r2SCAN+D3(BJ) predicts that NbSn2S6 in R-3 has a density of states within about 0.2 eV of the Fermi energy of 0.253 states/eV per atom.
DFT (r2SCAN) gives K2Ga2As3 in P21/c (+2.25% uniaxial strain parallel to [100]) a mh* (harmonic average over directions) of 0.398 m_0, an E_strained − E_unstrained of 2.834 meV per atom and a tension-positive uniaxial stress of 1.527 GPa.
DFT (r2SCAN) predicts that TiVAs in P-62m (lattice parameters set to TiCrAs values) has a net magnetic moment μ of 0.42 Bohr magnetons per atom.
PBEsol+SOC predicts that Mn2CoGe in P4/mmm ((001)-plane biaxial strain: -3%) has a net magnetic moment μ of 1.17 Bohr magnetons per atom. Measurements on unstrained Mn2CoGe (F-43m) find a saturation moment per atom of 0.7475 μB (polycrystal, 5 K, SQUID).